* tetragonal Pd$_5$TlAs (P4/mmm, #123): r²SCAN volume 16.6 Å^3/atom
* orthorhombic MgAl$_3$B$_8$ (Pmmm, #47), biaxial ε$_∥$ = +1.2%, (001) plane: r²SCAN volume 8.8 Å^3/atom
* orthorhombic iron(III) niobate (Cmmm, #65), (110)-layered antiferromagnetic order: LDA volume 10.7 Å^3/atom [lab value: FeNbO4 (P2/c): volume = 10.82 Å³/atom (diffraction)]
* VAg3 (Pm-3m), +1% uniaxial strain along [111]: MACE-MPA-0 (machine-learned potential) volume 17.8 Å^3/atom